DFT results

When Ga2SeS (P2/m) is calculated with PBEsol, the hole mass (harmonic mean over directions) is 0.564 m_e, the shear modulus (Hill average) is 25.10 GPa, the Young's modulus (Hill average) is 59.78 GPa, the Poisson's ratio (Hill average) is 0.191 and the longitudinal speed of sound in a polycrystal is 3.660 km/s.
When caesium niobate (R3m) is calculated with vdW-DF-cx (remark: doubtful), the hole mass (harmonic mean over directions) is 2.094 m_e.
When C6H18SSi2 (C2/c) (at 4 GPa) is calculated with EV93 (remark: doubtful), the hole mass (harmonic mean over directions) is 3.882 m_e.
When C16H4Cl4N4 (P-1) (+0.5% biaxial strain in the (010) plane) is calculated with r2SCAN+D3(BJ) (remark: doubtful), the hole mass (harmonic mean over directions) is 1.287 m_e.
When Mg2Mn2S3Se (Cm) (+1% uniaxial strain along [001]) is calculated with r2SCAN, the hole mass (harmonic mean over directions) is 0.977 m_e, the largest spin moment on one atom is 4.356 μB, the energy relative to the unstrained cell is 0.447 meV/atom and the uniaxial stress, positive in tension is 0.636 GPa.
When Ba4HgPb2 intermetallic (R-3m) is calculated with LDA (remark: doubtful), the hole mass (harmonic mean over directions) is 0.120 m_e.
We ran LDA on zirconium trisulfide (Cmcm) (1.5 GPa) and found that its hole mass (harmonic mean over directions) is 1.205 m_e. As measured, ZrS3 (P21/m) at ambient pressure has a hole mass of 0.49 m_e (along a, nano-ARPES).
We ran r2SCAN+D4+SOC on C12H8AuN5O3 (C2) (-1.5% biaxial strain in the (001) plane) (remark: doubtful) and found that its hole mass (harmonic mean over directions) is 2.101 m_e.
When RaAs2O6 (P-31m) (+2.4% uniaxial strain along [1-100]) is calculated with PBEsol (remark: doubtful), the hole mass (harmonic mean over directions) is 2.191 m_e.
When Sc2TaNbO8 (Pnc2) (+1.2% biaxial strain in the (001) plane) is calculated with r2SCAN, the hole mass (harmonic mean over directions) is 2.125 m_e, the energy relative to the unstrained cell is 3.461 meV/atom and the mean in-plane stress, positive in tension is 4.260 GPa.
When SrCaTi2N4 (strontium calcium titanium nitride) (P4mm) is calculated with WC, the hole mass (harmonic mean over directions) is 0.353 m_e.
We ran LDA on C20H19NO4 (P-1) (remark: doubtful) and found that its hole mass (harmonic mean over directions) is 4.540 m_e.